Ba4Bi2S (space group I4/mmm); r2SCAN (remark: doubtful: two programs disagree under PBEsol); effective mass of electrons: 0.30 m₀
Sr8SnPbO12 (space group R-3); SCAN+rVV10; median of the energy distribution of optical transitions: 8.564 eV
SrMg2Te3 (space group P-3m1); PBEsol (remark: without LO-TO splitting); maximum zone-center phonon frequency (no LO-TO splitting): 256 1/cm
C3H5N3O8 (space group Cmc21); vdW-DF3-opt2 (remark: doubtful); effective mass of electrons: 6.45 m₀
Ba2Cu4Sn3Bi (space group P-4m2); r2SCAN+SOC (remark: doubtful); D(E) averaged from about 0.2 eV below to about 0.2 eV above E_F: 0.510 states/eV per atom
Ga3N2As (space group R3), at 3 GPa; PBEsol; average volume per atom: 14.3 Å3/atom
TaVAl6 (space group Amm2); BEEF-vdW; D(E) averaged from about 0.4 eV below to about 0.4 eV above E_F: 0.235 states/eV per atom
Co4SiGe (space group Pmc21); WC; D(E) averaged from about 0.4 eV below to about 0.4 eV above E_F: 1.059 states/eV per atom; spin polarization P close to the Fermi level: -6.57 %; largest local magnetic moment (spin contribution): 0.385 μB
NbCoCu4 (space group F-43m), -3% biaxial strain in the (001) plane; r2SCAN; average volume per atom: 11.8 Å3/atom
C3H6O (space group P2_1/c); HSE06+D3(BJ); calculated E_gap: 5.31 eV
Cu7Si2 (space group P-3m1); PET-OMat-S (machine-learned potential); average volume per atom: 12.0 Å3/atom
Rb2N2F (space group C2/m); PET-MAD-S 1.6 (machine-learned potential); G_Hill: 10.59 GPa; VRH Young's modulus: 27.52 GPa; isotropic Poisson ratio (VRH): 0.300; speed of sound (longitudinal, polycrystalline): 3.313 km s⁻¹; isotropic aggregate V_S: 1.772 km s⁻¹; θ_D from elastic constants: 212.0 K
SiH4 (space group C2/c); rev-vdW-DF2; average volume per atom: 12.5 Å3/atom
LiGaSe2 (space group P-4m2); WC; calculated E_g^dir: 1.163 eV [experiment: LiGaSe2 (Pna21): band gap 3.13 eV (295 K, optical transmittance)]
Pu2Pd2In (space group P4/mbm); PBEsol+D3(BJ) (remark: not the ground state); calculated E_gap: 0.00 eV
Hg3Mg5S7Se (space group P3m1), +2% biaxial strain in the (0001) plane, other dimensions held; PBEsol; effective mass of electrons: 0.12 m₀